Benchmark for AgScCr2O8·2H2O (P-1)

### Volume
| source | value | notes |
|---|---|---|
| DFT (r2SCAN) | 11.14 Å³/atom | calculated |
| r2SCAN+rVV10 | 10.86 Å³/atom | calculated |
| experiment | 11.36 Å³/atom | diffraction |